Computed values

LDA gives Co1 Pd3 (P4/mmm, #123) (+1% biaxial strain parallel to (001)) a density of states within about 0.2 eV of the Fermi energy of 1.099 states/eV per atom, an avg. Fermi velocity v_F of 3.336 10⁵ m/s, a degree of spin polarisation around E_F of -45.23 %, a largest atomic spin magnetic moment of 1.934 Bohr magnetons and an average of the two in-plane principal stresses (tension taken as positive) of 2.229 GPa. In experiments on unstrained Co1 Pd3 (alloy, Fm-3m), the ordered moment is 2 μB (for Co, neutron diffuse scattering).

HSE06 predicts that Cd1 Mg1 S4 Zn2 (I-42m, #121) has a theoretical band gap E_g of 3.17 eV.

PBEsol gives Ag1 Cd1 Zn1 (P-6m2, #187) a bulk elastic modulus of 93 GPa.

PBEsol predicts that O8 Sn3 Zr1 (Pmmm, #47) has a lowest ω_opt(Γ) (< 0 if imaginary) of 72.17 cm^-1, a Tr(κ_L)/3 at 300 K of 27.38 W/(m·K) and an isotropic average of the lattice thermal conductivity tensor at 300 K in the absence of isotopic disorder of 28.33 W/(m·K).